DFT results

compound & symmetry & case & experimental value & functional & remark & result \\
\hline
AsTe2 & C2/m & -1% uniaxial strain along [100] & - & rev-vdW-DF2 & - & longest Te–X distance (X = first-shell neighbor) 2.967 Å; average transverse strain 0.465 % \\
Al4PAsSb2 & Cm & -1.5% uniaxial strain along [001] & - & GGA-PBEsol & - & V/N 25.0 Å3/atom \\
MgCdRh8Zn4Si2 & I4/mmm & +1.5% shear strain between [001] and [100] & - & r²SCAN & - & theoretical band-gap energy 0.00 eV \\
rhombohedral Sc3Co4Hg & R-3m & - & - & GGA-PBEsol & - & V/N 14.4 Å3/atom \\
LiCdInSe3 & Cm & +3% biaxial strain in the (010) plane & - & HSE06 & - & longest Cd–X distance (X = first-shell neighbor) 2.749 Å; strain perpendicular to the (010) plane -1.853 % \\
monoclinic Ag2GeS3 & Cc & -3% equibiaxial strain in (001) & unstrained Ag2GeS3 (Cmc21): volume = 22.06 Å³/atom (diffraction) & GGA-PBEsol & - & V/N 20.9 Å3/atom \\
monoclinic In3Te4 & C2/m & - & - & BEEF-vdW & doubtful: it includes the strain energy of another functional's geometry & ΔE_f -0.21 eV atom⁻¹ \\
Ba3Ta2CrO9 & P-3m1 & - & - & r2SCAN-L & - & density of states N(E) averaged over approximately E_F ± 0.4 eV 0.148 states/eV per atom; DOS spin polarization near E_F -71.83 %; largest atomic spin magnetic moment 2.365 μ_B \\
tetragonal V4AlSn & I422 & in the Ta4AlSn lattice & - & HSE06 & - & density of states N(E) averaged over approximately E_F ± 0.2 eV 0.447 states/eV per atom; Hill shear modulus 47.96 GPa; VRH Young's modulus 112.8 GPa; second-order elastic constant C11 108.6 GPa; second-order elastic constant C12 17.21 GPa; second-order elastic constant C13 25.77 GPa \\
hexagonal MgZrAu & P-62m & - & - & LDA & - & theoretical band-gap energy 0.00 eV \\
tetragonal Ti2TaSn & P42/mmc & +2% equibiaxial strain in (001) & - & r²SCAN & - & density of states N(E) averaged over approximately E_F ± 0.2 eV 1.565 states/eV per atom; E(ε) − E(0) 11.72 meV/atom; average in-plane normal stress (+ tensile, − compressive) 4.903 GPa \\
orthorhombic BeZn2SeTe2 & Imm2 & - & - & HSE06 & - & theoretical band-gap energy 2.46 eV \\
tetragonal Pb3CdSe4 & I4/mmm & under an applied pressure of 8 GPa & - & mBJ & - & theoretical band-gap energy 0.19 eV \\
trigonal Ag8CuSn3 & P3m1 & - & - & SevenNet-0 (machine-learned potential) & - & ΔE_f 0.10 eV atom⁻¹ \\
rhombohedral Pb3CdTe4 & R-3m & under biaxial strain of +2.4% in the (0001) plane, other dimensions fixed & - & GGA-PBEsol & - & electron effective mass 0.14 m_e \\
rhombohedral Si7C5Ge2 & R3m & under an applied pressure of 2 GPa & - & r2SCAN+rVV10 & - & volume strain ε_V -2.577 % \\
rhombohedral Ge3Bi2Se6 & R3m & - & - & rev-vdW-DF2 & - & ΔE_f -0.27 eV atom⁻¹ \\
LaNiSn2 & Cmcm & +1.6% biaxial strain in the (001) plane, other dimensions held & - & r²SCAN & - & theoretical band-gap energy 0.00 eV \\
tetragonal PuOs2Ge2 & I4/mmm & - & - & HSE06 & - & V/N 18.1 Å3/atom \\
Ga2Al4P5As & Cm & +3% biaxial strain in the (001) plane & - & LDA & - & electron effective mass 0.38 m_e \\
orthorhombic Mg2Pb2S3Se & Cmm2 & - & - & GGA-PBEsol & - & directional harmonic mean hole mass ⟨1/m_h*⟩⁻¹ 0.519 m_e \\
Nb6MoMn & Pmmm & - & - & MACE-MPA-0 (machine-learned potential) & - & relative energy vs. I4/mmm ordering -9.452 meV/atom \\
La2Fe2O3S2 & I4/mmm & - & - & v2-sregTM & - & magnetization M 0.85 Bohr magnetons per atom \\
cubic CuIn3 & Pm-3m & - & - & SCAN & doubtful: it includes the strain energy of another functional's geometry & ΔE_f 0.18 eV atom⁻¹ \\
Hg5Se4Te & P3m1 & -0.5% uniaxial strain along [0001] & - & BEEF-vdW & - & E(ε) − E(0) 0.121 meV/atom; σ (uniaxial, tension positive) -0.237 GPa \\
MnSnGe & I4mm & - & - & PBEsol+SOC & - & density of states N(E) averaged over approximately E_F ± 0.2 eV 0.552 states/eV per atom; largest atomic spin magnetic moment 2.905 μ_B; highest atom-resolved orbital moment m_L in absolute value 0.041 μ_B \\
C12H24N2Te2 & P-1 & - & - & PBEsol+D3(BJ) & doubtful: it includes the strain energy of another functional's geometry & ΔE_f -0.10 eV atom⁻¹ \\
tetragonal BiTe & P4/mmm & - & BiTe (P-3m1): formation enthalpy = -34 kJ/mol, or -0.1762 eV/atom (298 K, EMF of concentration cells) & optB86b-vdW & doubtful: it includes the strain energy of another functional's geometry & ΔE_f -0.07 eV atom⁻¹ \\
MnFe2Ni & P4/mmm & - & - & vdW-DF-cx & doubtful & magnetization M 0.70 Bohr magnetons per atom \\
cubic ZnTiF6 & Fm-3m & - & - & PET-MAD-S 1.6 (machine-learned potential) & - & bulk elastic modulus 89 GPa \\
hexagonal Ti6Ge2Ta & P-62m & - & - & HISS+SOC & - & density of states N(E) averaged over approximately E_F ± 0.2 eV 0.507 states/eV per atom \\
RuIr6Ni & P4/mmm & - & - & optB88-vdW & - & density of states N(E) averaged over approximately E_F ± 0.2 eV 1.030 states/eV per atom \\